First-principles data

cubic perovskite CsCaF3 [Pm-3m] / PET-MAD-S 1.6 (machine-learned potential) / V/N 18.4 Å³ per atom
ordered Sn0.5Ge0.5 [P63/mmc] / GFN1-xTB (tight binding) / V/N 21.4 Å³ per atom
Al4MgZnO8 [F-43m], +2% biaxial strain in the (111) plane / SevenNet-l3i5 (machine-learned potential) / V/N 10.0 Å³ per atom
ordered Si0.5Ge0.5 [Imm2] / AM05 / V/N 21.7 Å³ per atom
α-Ga4GeO8, under an applied pressure of 3 GPa / GGA-PBE / V/N 11.1 Å³ per atom; vs experimental value: Ga4GeO8 (C2/m) at ambient pressure: volume 10.84 Å³/atom (diffraction)
γ-TiAl [P4/mmm] / WC / V/N 15.9 Å³ per atom
MnCo2Pd [P4mm], +2% uniaxial strain along [110] / PET-OMat-S (machine-learned potential) / V/N 12.9 Å³ per atom
ordered AlP0.5Sb0.5 [P-4m2], +1.2% axial strain in the [100] direction / rev-vdW-DF2 / V/N 25.3 Å³ per atom
cubic perovskite CaSnO3 [Pm-3m], under an applied pressure of 2.5 GPa / GGA-PBEsol / V/N 12.9 Å³ per atom; vs experimental value: CaSnO3 (Pm-3m) at ambient pressure: volume 10.97 Å³/atom (diffraction)
Be1 Cd1 S1 Se1 [P3m1] / GGA-PBE / V/N 21.4 Å³ per atom
Ag2 Ni3 O8 Sb1 [R-3m] / GGA-PBEsol / V/N 11.3 Å³ per atom
Cd1 Pb3 S4 [R-3m], (0001) in-plane biaxial strain of +2% / SevenNet-0 (machine-learned potential) / V/N 25.8 Å³ per atom